| formula | symmetry | method | remark | net spin moment [μB/atom] | observed |
|---|---|---|---|---|---|
| CeOsIr intermetallic | Imma, no. 74 | r2SCAN | - | 0.00 | - |
| MnFeAl2 intermetallic | I-4m2, no. 119 | r2SCAN | - | 1.33 | MnFeAl2 (alloy, Pm-3m): saturation moment per atom = 0.44 μB (2 K, SQUID) |
| Rb2AgO(NO3) | P21, no. 4 | r2SCAN | - | 0.00 | - |
| cesium tantalum sulfide (CsTaS4) | P-1, no. 2 | HSE06 | - | 0.00 | - |
| AsP | P213, no. 198 | r2SCAN | - | 0.00 | - |
| lanthanum magnesium indium arsenide (LaMg3InAs4) | P3m1, no. 156 | r2SCAN+rVV10 | - | 0.00 | - |
| AgSbSe | P-1, no. 2 | r2SCAN+rVV10 | - | 0.00 | - |
| Mn3Pd5 intermetallic | Cmmm, no. 65 | r2SCAN | - | 0.53 | - |
| copper scandium oxide (Cu2ScO4) | C2/c, no. 15 | r2SCAN+U | - | 0.00 | - |
| cadmium beryllium oxide (Cd3Be2O5) | Cmc21, no. 36 | r2SCAN | - | 0.00 | - |
| iron tungsten oxide (Fe3WO6) | R-3, no. 148 | r2SCAN+U | the magnetic order is undecided | 0.00 | - |
| LiPtSn | P63/mmc | r2SCAN | - | 0.00 | - |